Simulation summary

At the HSE06@PBE level, monoclinic SrAl₆HfO₁₂ (#5) shows a calculated Eg (direct) of 5.256 eV.
At the PBE0@PBE level, trigonal HfPtS₂Se₂ (#156) (+1% uniaxial strain along [1-100]) shows a calculated bandgap of 1.8 eV.
At the EAM (force field) level, Fe5Ni (P-3m1) shows a bulk elastic modulus of 118 GPa.
According to DFT (LDA), orthorhombic Ta₄NiAl₁₁ (#21) (-2% biaxial strain in the (001) plane) has a unit cell dimension a of 5.215 angstrom, a lattice constant b of 8.314 angstrom, a c-axis length of 10.73 angstrom, a calculated density of 7.702 g/cm^3, a mean nearest-neighbour (NN) spacing of 2.604 angstrom and a min. Al–1NN distance of 2.585 angstrom.
At the GFN1-xTB (tight binding) level, hexagonal ZrWS₄ (#187) (remark: doubtful: it relaxed to a cell whose proportions differ from the given one's by over 8%) shows a lowest Γ-point phonon frequency excluding acoustic modes (imaginary reported as negative) of 23.72 cm⁻¹.
At the GFN1-xTB (tight binding) level, trigonal silicon carbide (#156) (-1.5% biaxial strain in the (10-10) plane) shows a cell volume per atom of 11 Å3/atom. In the lab, unstrained SiC (R3m) shows a volume of 10.33 Å³/atom (diffraction).
At the DFT (PBEsol) level, MgZnSe2 (R3m) (at 1.5 GPa) shows a lowest Γ-point phonon frequency excluding acoustic modes (imaginary reported as negative) of 48.92 cm⁻¹.
According to DFT (PBEsol), trigonal SnSi₅C₆ (#156) has a unit cell dimension a of 3.162 angstrom, a c-axis length of 15.60 angstrom, a calculated density of 4.071 g/cm^3 and a mean nearest-neighbour (NN) spacing of 1.901 angstrom.